At the r2SCAN+rVV10 level, ordered Si3.5Ge0.5C3 [R3m] (at 1 GPa) shows a lattice constant a of 3.048 Å, a mean distance to the nearest neighbour of 1.915 Å, a shortest distance from Ge to its first shell of neighbours of 2.483 Å and a longest distance from Ge to its first shell of neighbours of 2.483 Å. At the GGA-PBE level, trigonal caesium antimony bromide (-1% uniaxial strain along [1-100]) shows a lattice constant a of 8.094 Å, a lattice constant c of 9.980 Å, a density of 3.967 g/cm³, a mean distance to the nearest neighbour of 3.043 Å, a shortest distance from Cs to its first shell of neighbours of 4.039 Å and a longest distance from Cs to its first shell of neighbours of 4.131 Å. When unstrained Cs3Sb2Br9 (layered vacancy-ordered perovskite, P-3m1) is measured, a = 7.902, c = 9.712 Å (300 K, powder XRD). At the GGA-PBE level, Zn2NBr [Pnma] (+1.2% biaxial strain in the (100) plane) shows a lattice constant a of 6.219 Å, a lattice constant b of 6.245 Å, a lattice constant c of 7.867 Å, a density of 4.884 g/cm³, a mean distance to the nearest neighbour of 2.091 Å and a shortest distance from N to its first shell of neighbours of 1.898 Å. At the PBE+U level, Mn2BO4 [P21/c] shows a lattice constant a of 3.318 Å, a lattice constant b of 9.635 Å, a lattice constant c of 9.945 Å and a β of the conventional cell of 108.8 °. In experiments on it, a = 9.293, b = 9.541, c = 3.248 Å (monoclinic warwickite, single crystal, 296 K, P21/n setting, single-crystal X-ray diffraction, on the paper's own axes). At the GGA-PBEsol level, IrCo3 [Cmmm] (-1.5% biaxial strain in the (001) plane) shows a lattice constant a of 4.988 Å, a lattice constant b of 6.970 Å, a lattice constant c of 2.586 Å, a density of 13.63 g/cm³, a mean distance to the nearest neighbour of 2.494 Å and a shortest distance from Ir to its first shell of neighbours of 2.494 Å. According to GGA-PBEsol, Ti2CN [R-3m] has a lattice constant a of 3.006 Å, a lattice constant c of 29.46 Å, a density of 5.261 g/cm³, a mean distance to the nearest neighbour of 2.114 Å, a shortest distance from Ti to its first shell of neighbours of 2.108 Å and a longest distance from Ti to its first shell of neighbours of 2.144 Å. At the GGA-PBEsol level, SnMgNa2 [P6_3/mmc] (-1% uniaxial strain along [0001]) shows a lattice constant a of 5.024 Å, a lattice constant c of 9.859 Å, a density of 2.913 g/cm³, a mean distance to the nearest neighbour of 3.073 Å, a shortest distance from Mg to its first shell of neighbours of 2.900 Å and a longest distance from Mg to its first shell of neighbours of 2.900 Å. Measurements on unstrained SnMgNa2 (P63/mmc) find a = 5.049, c = 10.095 Å (single crystal, single-crystal X-ray diffraction). At the GGA-PBEsol level, GaFe2O4 [Imma] (-0.5% biaxial strain in the (100) plane) shows a lattice constant a of 5.756 Å, a lattice constant b of 5.937 Å, a lattice constant c of 8.382 Å, a density of 5.691 g/cm³, a mean distance to the nearest neighbour of 1.933 Å and a shortest distance from O to its first shell of neighbours of 1.876 Å. According to GGA-PBE, ordered Mg0.5Zn0.5O [R-3m] has a lattice constant a of 3.042 Å, a lattice constant c of 14.81 Å, a density of 5.108 g/cm³, a mean distance to the nearest neighbour of 2.135 Å, a shortest distance from Mg to its first shell of neighbours of 2.122 Å and a longest distance from Mg to its first shell of neighbours of 2.122 Å. According to GGA-PBEsol, OsSnO [Pmn21] (+1.2% biaxial strain in the (001) plane) has a lattice constant a of 2.929 Å, a lattice constant b of 5.199 Å, a lattice constant c of 6.100 Å, a density of 11.62 g/cm³, a mean distance to the nearest neighbour of 2.129 Å and a shortest distance from O to its first shell of neighbours of 2.073 Å. At the r2SCAN meta-GGA level, Mo2W5N7 [P-6m2] (-2% uniaxial strain along [0001]) shows a lattice constant a of 2.879 Å, a lattice constant c of 19.81 Å, a density of 14.12 g/cm³, a mean distance to the nearest neighbour of 2.165 Å, a shortest distance from N to its first shell of neighbours of 2.142 Å and a longest distance from N to its first shell of neighbours of 2.222 Å. At the PBE+D3(BJ) level, Ca3BiTaO7 [I4mm] (at 1 GPa) shows a lattice constant a of 3.854 Å, a lattice constant c of 25.50 Å, a density of 5.454 g/cm³, a mean distance to the nearest neighbour of 2.099 Å, a shortest distance from Ta to its first shell of neighbours of 1.924 Å and a longest distance from Ta to its first shell of neighbours of 2.074 Å. At the PBE+U level, MnNi3Rb2F12 [R-3m] shows a lattice constant a of 7.248 Å and a lattice constant c of 18.27 Å. According to GGA-PBEsol, BaAlGeH [P3m1] (-1.5% uniaxial strain along [0001]) has a lattice constant a of 4.339 Å, a lattice constant c of 5.013 Å, a density of 4.834 g/cm³, a mean distance to the nearest neighbour of 2.148 Å, a shortest distance from Al to its first shell of neighbours of 1.740 Å and a longest distance from Al to its first shell of neighbours of 1.740 Å. Measurements on unstrained BaAlGeH (P3m1) find a = 4.344 Å (295 K, powder X-ray diffraction). At the PBE+U level, Fe2GdHo2Ge7 [Amm2] shows a lattice constant a of 4.221 Å, a lattice constant b of 4.222 Å and a lattice constant c of 25.04 Å. According to GGA-PBE, NbTaCN [Cm] (-2.4% uniaxial strain along [100]) has a lattice constant a of 7.557 Å, a lattice constant b of 3.020 Å, a lattice constant c of 5.163 Å, a density of 11.19 g/cm³, a mean distance to the nearest neighbour of 2.196 Å and a shortest distance from Nb to its first shell of neighbours of 2.216 Å. At the GGA-PBE level, ScHF2 [P4/mmm] shows a lattice constant a of 4.049 Å, a lattice constant c of 3.919 Å, a density of 2.169 g/cm³ and a mean distance to the nearest neighbour of 1.992 Å. According to r2SCAN meta-GGA, a sheet of In4TeSeS2 has a lattice constant a of 4.038 Å, a lattice constant b of 6.970 Å, a mean distance to the nearest neighbour of 2.620 Å and a height between the outermost atoms of 5.426 Å. According to GGA-PBEsol, HfNbP2 [P-6m2] (-0.75% uniaxial strain along [1-100]) has a lattice constant a of 3.572 Å, a lattice constant c of 11.98 Å, a density of 8.324 g/cm³, a mean distance to the nearest neighbour of 2.510 Å, a shortest distance from P to its first shell of neighbours of 2.455 Å and a longest distance from P to its first shell of neighbours of 2.651 Å. At the GGA-PBEsol level, VTaO5 [I4mm] (at 2 GPa) shows a lattice constant a of 5.088 Å, a lattice constant c of 9.083 Å, a density of 4.405 g/cm³, a mean distance to the nearest neighbour of 1.793 Å, a shortest distance from O to its first shell of neighbours of 1.745 Å and a longest distance from O to its first shell of neighbours of 1.918 Å. At the GGA-PBEsol level, NiCoFe3 [R3m] (at 1.5 GPa) shows a lattice constant a of 2.447 Å, a lattice constant c of 30.44 Å, a density of 8.999 g/cm³, a mean distance to the nearest neighbour of 2.442 Å, a shortest distance from Co to its first shell of neighbours of 2.434 Å and a longest distance from Co to its first shell of neighbours of 2.475 Å. At the GGA-PBE level, P3-VNaS2 shows a lattice constant a of 3.570 Å, a lattice constant c of 20.02 Å, a density of 3.112 g/cm³, a mean distance to the nearest neighbour of 2.556 Å and a shortest distance from V to another atom of 2.459 Å. In the lab, VNaS2 (R3m) shows a = 3.346, c = 21.02 Å (diffraction). At the rev-vdW-DF2 level, Ge3BiGaTe6 [R3m] (-2.4% biaxial strain in the (0001) plane) shows a lattice constant a of 4.095 Å, a lattice constant c of 64.27 Å, a density of 6.737 g/cm³, a mean distance to the nearest neighbour of 2.872 Å, a shortest distance from Ge to its first shell of neighbours of 2.795 Å and a longest distance from Ge to its first shell of neighbours of 3.184 Å. According to PBE+D3(BJ), Bi3SbTe6 [Cm] (+1% biaxial strain in the (100) plane) has a lattice constant a of 20.06 Å, a lattice constant b of 4.400 Å, a lattice constant c of 7.629 Å, a density of 7.527 g/cm³, a mean distance to the nearest neighbour of 3.078 Å and a shortest distance from Bi to its first shell of neighbours of 3.064 Å.